[DFT-r2SCAN] K4GeO4 (P-1, #2): mean atomic volume = 18 Å³/atom; vs observed: volume = 18.37 Å³/atom (diffraction)
[DFT-r2SCAN] Pd5Cu3 (Fmmm, #69): mean atomic volume = 14 Å³/atom
[DFT-r2SCAN] MgPd6Bi (P4/mmm, #123): mean atomic volume = 16 Å³/atom
[DFT-r2SCAN] Ba3Ga2Ge4O14 (P321, #150): mean atomic volume = 14 Å³/atom; vs observed: volume = 14.34 Å³/atom (diffraction)
[DFT-r2SCAN] CaLaCuGaO5 (Cm): mean atomic volume = 13 Å³/atom
[DFT-r2SCAN] Rb2TaPo3O12 (R-3m, #166): mean atomic volume = 17 Å³/atom
[DFT-r2SCAN] CoIrP (F-43m, #216): mean atomic volume = 13 Å³/atom
[r2SCAN+rVV10] Ag2SiF7 (C2/c): mean atomic volume = 12 Å³/atom
[DFT-r2SCAN] TlClO3 (R3m, #160): mean atomic volume = 17 Å³/atom
[DFT-r2SCAN] Zr2TiPd (P4/mmm, #123): mean atomic volume = 19 Å³/atom
[r2SCAN+U] MgAl4VO8 (R3m, #160): mean atomic volume = 10 Å³/atom
[DFT-r2SCAN] Zr2CuGe2 (C2/m, #12): mean atomic volume = 17 Å³/atom
[r2SCAN+rVV10] BiCuIn4Se8 (R3m, #160): mean atomic volume = 26 Å³/atom
[r2SCAN+rVV10] Na6SnI8 (Fm-3m, #225): mean atomic volume = 35 Å³/atom
[r2SCAN+rVV10] Cs2AgNpI6 (P-3m1): mean atomic volume = 43 Å³/atom
[DFT-r2SCAN] Hf2GaAl5 (Pbam): mean atomic volume = 17 Å³/atom
[DFT-r2SCAN] SrPt2GeSi (P4/nmm, #129): mean atomic volume = 19 Å³/atom
[DFT-r2SCAN] HfZrInC (P-6m2, #187): mean atomic volume = 18 Å³/atom
[DFT-r2SCAN] Zr2Co2Ge2C (C2/m, #12): mean atomic volume = 14 Å³/atom
[r2SCAN+rVV10] La3C2I3 (C2221): mean atomic volume = 30 Å³/atom
[r2SCAN+rVV10] SrAgScTe3 (Pnma, #62): mean atomic volume = 29 Å³/atom
[DFT-r2SCAN] MoPd6Au (P4/mmm, #123): mean atomic volume = 15 Å³/atom
[r2SCAN+U] Tl2MoF6 (P-3m1, #164): mean atomic volume = 17 Å³/atom
[DFT-r2SCAN] Pd5AuGa6 (Cmmm, #65): mean atomic volume = 15 Å³/atom
[DFT-r2SCAN] Rb2Ir3NbO12 (C2): mean atomic volume = 15 Å³/atom
[DFT-r2SCAN] ZnAl2S4 (I-42m, #121): mean atomic volume = 21 Å³/atom; vs observed: ZnAl2S4 (Fd-3m): volume = 17.88 Å³/atom (diffraction)
[r2SCAN+rVV10] ZnScTe (R-3m, #166): mean atomic volume = 26 Å³/atom
[r2SCAN+U] Na2SrUBr8 (P2/m): mean atomic volume = 35 Å³/atom
[r2SCAN+U] Sr3FeGe2O9 (P-3m1, #164): mean atomic volume = 11 Å³/atom
[DFT-r2SCAN] Ni3Pd3Pt (R-3, #148): mean atomic volume = 13 Å³/atom
[r2SCAN+rVV10] CsK3ZnSb2 (P63/mmc, #194): mean atomic volume = 40 Å³/atom
[DFT-r2SCAN] Ti13Bi3 (Amm2): mean atomic volume = 19 Å³/atom